DFT results

[DFT (r2SCAN)] tetragonal AuIn₃Sb₂Te₂ in P4̄m2: G_VRH = 18.51 GPa, VRH Young's modulus = 48.87 GPa, elastic constant C11 = 74.63 GPa, elastic constant C12 = 23.28 GPa, elastic constant C13 = 37.57 GPa, elastic constant C33 = 61.29 GPa
[DFT-PBEsol] rock-salt TlCl in Fm-3m: lattice constant a = 6.330 Å, density = 6.281 g/cc, nearest-neighbor distance averaged over all atoms = 3.165 Å, shortest center-to-vertex distance in the Tl coordination polyhedron = 3.165 Å, largest Tl–ligand distance in the first coordination shell = 3.165 Å [experimental value: density = 6.37 g/cm³ (NaCl structure); TlCl (Fm-3m): a = 6.3 Å (film)]
[DFT-PBEsol] rhombohedral Al₇As₃P₄ in R3m: ΔEf = -0.51 eV/atom
[r2SCAN+D3(BJ)-ATM] orthorhombic RhIn₂ in Pnma: calculated Eg = 0.00 eV
[PET-OMAD-S (machine-learned potential)] orthorhombic Ag₂HgSiSe₄ in Pmn2₁: lowest optical phonon frequency at Γ (imaginary shown as negative) = 16.49 cm^-1
[DFT (r2SCAN)] orthorhombic ZrCoSi in Pnma: atomic volume = 14.6 Å³ per atom
[DFT (r2SCAN)] rhombohedral MgHg₂Zn₂Se₅ in R3m, cell parameters taken from CdHg₂Zn₂Se₅: nearest-neighbor distance averaged over all atoms = 2.554 Å, average nearest-neighbor distance at the 4-coordinate Mg site = 2.579 Å
[DFT (r2SCAN)] Au2InBi2 in P63/mmc, at 4 GPa: volumetric strain = -4.673 %